DFT results

Formula  Space group  System  Theory  Remark  Result  experiment
CsCl-type CoSc  -  -  DFT (r2SCAN)  -  net moment 0.0 μB/atom  -
AcNaS2(10-14) slab  No. 166  -  r2SCAN+rVV10  -  surface energy 0.5 J/m2  -
In2HgS4  No. 160  -  r2SCAN+rVV10  -  energy of formation -0.6 eV/atom  -
NaThPd6  P4/mmm  -  DFT (r2SCAN)  -  shear modulus 41 GPa; Young's modulus 111 GPa  -
Mg17Rb2Te18  No. 35  -  r2SCAN+rVV10  -  elongation of the equilibrium shape 1.24; flatness of the equilibrium shape 1.99; share of the equilibrium shape on its main form of face 51 %; mean surface energy of the equilibrium shape 0.35 J/m²  -
InCdNaI4  No. 62  -  DFT (r2SCAN)  -  volume 37 Å³/atom  -
Pt2NiSi6(031) slab  No. 71  treated as non-magnetic  DFT (r2SCAN)  -  work function 4.5 eV  -
GdCe2Rb5S8  No. 12  -  r2SCAN+rVV10  the magnetic order is undecided  net moment 0.4 μB/atom  -
In2CuPt2Zr3Sb(310) slab  No. 8  -  DFT (r2SCAN)  may be polar  surface energy 1.8 J/m2  -
CuLa15O24  No. 87  -  HSEsol  -  net moment 0.0 μB/atom  -
Sr2Ba2GeTe2  No. 43  -  r2SCAN+rVV10  -  volume 37 Å³/atom  -
Ba2Sr2Cu2MgScO5TeSeF  Pmma  -  HSE06+D3  -  calculated least direct gap 2.82 eV; calculated band gap with spin-orbit coupling 2.67 eV; density 5.99 g/cm³; energy above competing phases 48 meV/atom  -
BiHgO2Cl  C2/c  -  r2SCAN+D4  -  volume 20 Å³/atom  -
CoMo3Ti4(11-20) slab  No. 166  -  DFT (r2SCAN)  -  work function 4.5 eV  -
B2 AgMg  No. 221  -  DFT (r2SCAN)  -  energy of formation -0.2 eV/atom  formation enthalpy = -36.9 kJ/mol (273 K, tin solution calorimetry)
TiNb7N12  Pm  -  DFT (r2SCAN)  -  shear modulus 157 GPa; Young's modulus 404 GPa  -